First-principles data

Mo2LaLiO8 [I-4, tetragonal], at 2 gigapascals by PBEsol (remark: doubtful) -> electron band mass 2.33 m_e
VNbTi2Si4 [Pmmm, orthorhombic] by LDA -> mean density of states in a window of roughly ±0.2 eV centred on EF 0.601 states/eV per atom
GeSe, freestanding sheet, biaxial strain ε∥ = -1.5% by PET-OMat-S (machine-learned potential) (remark: without LO-TO splitting) -> maximum zone-center phonon frequency (no LO-TO splitting) 228 1/cm
Hf2LaNaO6 [Amm2, orthorhombic] by PBE -> harmonic mean of the directional hole effective masses 1.450 m_e
Li2TaNbO6 [R3], -1% biaxial strain in the (0001) plane by HSE06@PBE -> theoretical minimum direct band gap 5.532 eV
Pd3Au3Sn2 [Pmm2], at 12 GPa by SCAN -> mean density of states in a window of roughly ±0.2 eV centred on EF 0.342 states/eV per atom
Nb2LaAgO7 [I-4m2, tetragonal], at 2.5 gigapascals by HSE06+D3(BJ)-ATM -> theoretical minimum direct band gap 2.169 eV
HfSnO4 [P2_1/c, monoclinic] by LDA (remark: doubtful: it includes the strain energy of another functional's geometry) -> E_f -2.88 eV/atom
Ga2Pb2S5 [P-3m1, trigonal] by r²SCAN -> mean density of states in a window of roughly ±0.2 eV centred on EF 0.048 states/eV per atom
Ca2Au2Pb [P4/mbm] by LDA -> theoretical band gap Eg 0.00 eV
AlW2 [P4_2/mnm, tetragonal], +1% biaxial strain parallel to (110), zero out-of-plane strain by PET-OMat-S (machine-learned potential) -> energy difference ΔE with respect to the unstrained lattice 5.127 meV per atom, average in-plane stress (tensile positive) 5.251 GPa
NiPtSi2 [Pmc2_1, orthorhombic], ε_[010] = -1%, uniaxial by PBE -> lattice constant a 3.495 Å, lattice constant b 5.796 Å, c-axis length 5.416 Å, density ρ 9.382 g/cm^3, mean nearest-neighbor separation 2.334 Å, shortest Pt–neighbor distance in the first coordination shell 2.396 Å
Bi2RuAlO6 [P4/mmm], at 8 GPa by PBE+U -> magnetic moment per atom 0.10 Bohr magnetons per atom
Ni2PtFe [Pmmm, orthorhombic], +1.6% (001) biaxial strain by r²SCAN -> mean density of states in a window of roughly ±0.2 eV centred on EF 0.821 states/eV per atom, average vF 3.248 10⁵ m/s, spin polarisation in the vicinity of the Fermi level -63.44 %, maximum local spin moment 3.171 μ_B
CoFeB2 [Pmn2_1, orthorhombic], strained +1.2% in shear between [001] and [100] by PBE -> mean nearest-neighbor separation 1.956 Å, shortest Co–neighbor distance in the first coordination shell 2.092 Å, maximum first-shell bond length around cobalt 2.134 Å
Ru2PS [Pmm2, orthorhombic] by PBEsol -> mean density of states in a window of roughly ±0.2 eV centred on EF 0.575 states/eV per atom, average vF 3.310 10⁵ m/s
OsPAs [Pmn2_1, orthorhombic], at 4 gigapascals by PBEsol -> volume per atom 15.4 Å³/atom
ordered Hf0.5Zr0.5N [P-3m1, trigonal], P-3m1-ordered, unlike-pair fraction 25% by PBE -> volume per atom 11.9 Å³/atom
ordered Mg0.5Zn0.5O [P3m1, trigonal], -2% (0001) biaxial strain by PBE -> energy difference ΔE with respect to the unstrained lattice 6.698 meV per atom, average in-plane stress (tensile positive) -4.351 GPa
NbFeBa2O6 [P4/mmm, tetragonal], initial space group P4/mmm by r²SCAN (remark: not the ground state) -> magnetic moment per atom 0.48 Bohr magnetons per atom
InAlO3, sheet by LAK (remark: doubtful) -> EA 6.96 eV
yuanjiangite (SnAu) by optB88-vdW -> density of states at the Fermi level 0.325 states/eV per atom, average vF 11.79 10⁵ m/s
wurtzite CdS [P6_3mc, hexagonal], uniaxial ε_[11-20] = +2%, ε⊥ = 0 by PBE+D3(BJ) -> energy difference ΔE with respect to the unstrained lattice 2.493 meV per atom, uniaxial tensile stress (negative in compression) 1.573 GPa
SnMgNa2 [P6_3/mmc, hexagonal] by MACE-MPA-0+D3(BJ) (machine-learned potential) -> volume per atom 26.0 Å³/atom [expt.: volume 27.85 Å³/atom (293 K, diffraction)]
Nb2TiN3 [C2/m, monoclinic], -3.6% biaxial strain parallel to (001), zero out-of-plane strain by PBE -> mean density of states in a window of roughly ±0.4 eV centred on EF 0.400 states/eV per atom, energy difference ΔE with respect to the unstrained lattice 61.17 meV per atom, average in-plane stress (tensile positive) -28.37 GPa
Ga2TeSe [P3m1], -1.6% biaxial strain in the (0001) plane by r²SCAN+D3(BJ) -> volume per atom 26.7 Å³/atom
PdLi2S2 [Immm, orthorhombic] by r²SCAN -> E_f -1.02 eV/atom
ZnNaP [P6_3mc, hexagonal], in the unit cell of NaSnP by PBEsol (remark: without LO-TO splitting) -> maximum zone-center phonon frequency (no LO-TO splitting) 369 1/cm
TiZr2Sr3O9 [Cmmm, orthorhombic], strained +2.25% in shear between [010] and [100] by PBEsol -> electron band mass 0.65 m_e
Pt [Fm-3m, cubic] by PBE -> mean density of states in a window of roughly ±0.2 eV centred on EF 1.888 states/eV per atom, average vF 4.041 10⁵ m/s, shear modulus (VRH average) 55.81 GPa, Young's modulus (Voigt–Reuss–Hill average) 155.8 GPa, elastic stiffness c11 307.8 GPa, elastic stiffness c12 220.1 GPa [expt.: shear modulus 61 GPa (polycrystal, 291 K, pure, cast), Young's modulus 165 GPa (298 K), C11 346.7 GPa (single crystal, 300 K), C12 250.7 GPa (single crystal, 300 K)]
CoZrHfP [P2_1/m, monoclinic], ε_[100] = -0.75%, uniaxial by PBE -> mean density of states in a window of roughly ±0.2 eV centred on EF 0.801 states/eV per atom, energy difference ΔE with respect to the unstrained lattice 0.708 meV per atom, uniaxial tensile stress (negative in compression) -1.676 GPa
ordered Hg0.5Zn0.5S [P3m1, trigonal], -0.5% (10-10) biaxial strain by PBE+D3(BJ) -> volume per atom 22.7 Å³/atom